SevenNet-0 (machine-learned potential) gives LiLaTe₂O₈ [I4̄] (remark: without LO-TO splitting) a highest-frequency Γ mode without LO–TO splitting of 721 cm-1.

PBE+D3(BJ) gives Sb₂SSeTe [R3m] (biaxially strained by -0.75% in the (0001) plane) (remark: doubtful) a hole effective mass mh* harmonically averaged over directions of 0.311 m0.

WC gives NbC [P6̄m2] (using the NbN cell parameters) an electronic density of states near the Fermi level (within about 0.2 eV) of 0.736 states/eV per atom and an average band velocity magnitude at EF of 4.047 10⁵ m/s.

PBEsol predicts that MgCdSSe [Pmm2] (biaxially strained by -1% in the (001) plane) has a longest Se bond length in the first coordination shell of 2.611 Å and a strain perpendicular to the (001) plane of 1.478 %.

r2SCAN gives ZrTa₃Si₂ [Pmc2₁] (biaxially strained by +3% in the (001) plane) an electronic density of states near the Fermi level (within about 0.4 eV) of 0.556 states/eV per atom.

PET-OMat-S (machine-learned potential) gives AuCuIn₂Sn₄ [P3̄m1] (biaxially strained by -0.8% in the (101̄0) plane) a volume of 26.3 Å³/atom.

PBEsol predicts that YLuO₃ [P3m1] (biaxially strained by +1.5% in the (0001) plane) has a calculated min. direct gap of 3.879 eV.

PET-OMat-S (machine-learned potential) predicts that LuYOsMg [F-43m] (+1.6% uniaxial strain along [110]) has a volume of 21.6 Å³/atom.

rev-vdW-DF2 predicts that SnMgO₂ [P4mm] has a volume of 18.0 Å³/atom.

LDA predicts that a free-standing 2D crystal of GaSe (strained +4% along both in-plane axes) has a calculated min. direct gap of 1.412 eV.

r2SCAN predicts that Mo4S2SeTe5 [P3m1] (remark: doubtful: it includes the strain energy of another functional's geometry) has an E_form of -0.49 eV per atom.

PBE+U predicts that KLi₂FeO₃ [Cmcm] has a magnetic moment per atom of 0.00 μ_B/atom.

PET-MAD-S 1.6 (machine-learned potential) gives ordered Hf₀.₅Ti₀.₅O₂ [Pmmn] (at 20 GPa) a volume of 9.6 Å³/atom.

GW (G₀W₀@PBE) gives wurtzite GaP [P63mc] a calculated band gap of 2.03 eV. In the lab, GaP (wurtzite, P63mc) shows a band gap of 2.13 eV (nanostructure, 4 K).

HSE06 gives FeSi-type RuSi a calculated band gap of 0.76 eV. Experimentally, it has a band gap of 0.31 eV (activated resistivity).

r2SCAN predicts that MgVAsO₆ [Cm] (+1.5% [001] uniaxial strain) has a calculated min. direct gap of 2.533 eV.

HSE06@PBE predicts that ordered SnS₀.₂₅Se₁.₇₅ [C2] (using the Ge₄SSe₇ cell parameters) has a calculated band gap of 2.02 eV.

PBEsol predicts that KInP2S7 [C2] (-1.5% biaxial strain in the (001) plane) (remark: doubtful) has a hole effective mass mh* harmonically averaged over directions of 0.911 m0.

r2SCAN predicts that AgCu₂Sn [Pm] (+3.6% [001] uniaxial strain) (remark: doubtful) has a strain energy per atom of 2.919 meV atom⁻¹.

MACE-MPA-0 (machine-learned potential) gives a free-standing 2D crystal of CuAlI₄ (strained +0.5% along both in-plane axes) a frequency of the lowest Γ-point optical mode (negative values denote imaginary frequencies) of -28.50 cm-1.

r2SCAN predicts that a free-standing 2D crystal of PbO has a valence band maximum below the vacuum level of 4.85 eV.

PBEsol predicts that Be₄TiV [F4̄3m] (biaxially strained by +0.8% in the (110) plane) has an electronic density of states near the Fermi level (within about 0.2 eV) of 0.750 states/eV per atom, a spin polarisation of the electronic states near the Fermi level of -46.00 %, a largest local magnetic moment (spin contribution) of 1.349 μB, a strain energy per atom of 1.002 meV atom⁻¹ and a half-trace of the in-plane stress tensor (compression negative) of 2.456 GPa.

TASK gives ordered Ge₀.₇₅Si₀.₂₅O₂ [Cmmm] (under biaxial strain of +1.5% in the (001) plane, other dimensions fixed) a hole effective mass mh* harmonically averaged over directions of 1.396 m0.

PBE+U gives TiSiO₄ [Cmmm] a hole effective mass mh* harmonically averaged over directions of 1.767 m0.